Simulation summary

According to MACE-MPA-0 (machine-learned potential), CrIrNi (space group P2$_1$/m, No. 11) has a volume per atom of 12 Å^3/atom. At the MACE-MPA-0 (machine-learned potential) level, Mn$_5$Fe (space group Cmmm, No. 65) shows a volume per atom of 11 Å^3/atom. According to PET-OMat-S (machine-learned potential), TaOF2 (space group P4/mmm) has a volume per atom of 17 Å^3/atom. At the PET-OMat-S (machine-learned potential) level, Fe$_3$AlGe$_2$ (space group P4/mmm, No. 123) shows a volume per atom of 12 Å^3/atom. At the PBEsol level, ordered Si$_{0.5}$Ge$_{0.5}$O$_2$ (space group P222$_1$, No. 17) (4 + 4 superlattice) shows a volume per atom of 16 Å^3/atom. According to PET-OMat-S (machine-learned potential), BaAg$_2$ZnGe (space group Imm2, No. 44) (remark: doubtful: it relaxed to a cell whose proportions differ from the given one's by over 8%) has a volume per atom of 24 Å^3/atom. At the HSE06 level, MgHfZrIn (space group Pmma) (1 + 1 superlattice) shows a volume per atom of 22 Å^3/atom. According to HSE06, CsKV2N4 (space group F-43m) has a volume per atom of 17 Å^3/atom. At the r²SCAN level, GdErB$_3$C$_2$ (space group Pmmm, No. 47) (2 + 2 superlattice) shows a volume per atom of 12 Å^3/atom. According to PBEsol, GdRuPd (space group Imma, No. 74) has a volume per atom of 18 Å^3/atom. At the PBEsol level, BSiGeAs (space group P-4) (2 + 2 superlattice) shows a volume per atom of 17 Å^3/atom. At the r²SCAN level, HfTiZnN (space group P2/c, No. 13) (2 + 2 superlattice) shows a volume per atom of 14 Å^3/atom. At the PBEsol level, Nd$_2$MnReGe$_2$ (space group P$\bar{4}$m2, No. 115) (1 + 1 superlattice) shows a volume per atom of 20 Å^3/atom. At the r²SCAN level, Sc3AsS2 (space group Immm) shows a volume per atom of 19 Å^3/atom. At the PBEsol level, MoPt$_2$ (space group Immm, No. 71) shows a volume per atom of 15 Å^3/atom. Measurements on it find a volume of 15.06 Å³/atom (diffraction). At the PBEsol level, BaSr3In4As2P2 (space group I4mm) (1 + 1 superlattice) shows a volume per atom of 30 Å^3/atom. According to r²SCAN, IrRuO4 (space group P21/c) (1 + 1 superlattice) has a volume per atom of 10 Å^3/atom. At the PBEsol level, YRhIn$_2$ (space group Cmcm, No. 63) shows a volume per atom of 21 Å^3/atom. According to PBEsol, Fr2ZnCdAs2 (space group P-6m2) (2 + 2 superlattice) has a volume per atom of 33 Å^3/atom. According to PBEsol, Hg$_2$OTe (space group I$\bar{4}$2d, No. 122) has a volume per atom of 25 Å^3/atom. At the r²SCAN level, LaPd$_2$SbAs (space group P4/nmm, No. 129) shows a volume per atom of 21 Å^3/atom. At the r²SCAN level, PdAg2Au2 (space group Pmmm) (1 + 1 superlattice) shows a volume per atom of 17 Å^3/atom. At the PET-OMAD-S (machine-learned potential) level, ordered Ba$_{0.5}$Ca$_{0.5}$Se$_{0.5}$Te$_{0.5}$ (space group P2$_1$/m, No. 11) shows a volume per atom of 33 Å^3/atom. According to PBEsol, chalcopyrite magnesium silicon phosphide has a volume per atom of 21 Å^3/atom. In the lab, it shows a volume of 20.65 Å³/atom (diffraction). According to r²SCAN, titania (space group I4$_1$/amd, No. 141) has a volume per atom of 24 Å^3/atom. When TiO2 (P42/mnm) is measured, the volume is 10.40 Å³/atom (diffraction). According to PET-OMAD-S+D3(BJ) (machine-learned potential), ordered Mg$_{0.5}$Zn$_{0.5}$S$_{0.25}$Se$_{0.75}$ (space group Fmm2, No. 42) (1 + 1 superlattice) has a volume per atom of 23 Å^3/atom. According to SevenNet-0 (machine-learned potential), TaSbRh6 (space group P4/mmm) (2 + 2 superlattice) has a volume per atom of 15 Å^3/atom. According to r²SCAN, BaPd$_2$Ga (space group R$\bar{3}$m, No. 166) has a volume per atom of 24 Å^3/atom. At the r²SCAN level, MnFeCo$_2$Ge$_2$ (space group Pmc2$_1$, No. 26) (1 + 1 superlattice) shows a volume per atom of 13 Å^3/atom. According to PBEsol, PdSeS (space group P2$_1$2$_1$2$_1$, No. 19) has a volume per atom of 20 Å^3/atom. According to r²SCAN, ordered Mo$_{0.5}$W$_{0.5}$N (space group P$\bar{6}$m2, No. 187) (1 + 1 superlattice) has a volume per atom of 10 Å^3/atom. At the PET-OMAD-S (machine-learned potential) level, ordered Sr$_{0.5}$Ca$_{0.5}$AgP (space group P$\bar{3}$m1, No. 164) shows a volume per atom of 21 Å^3/atom.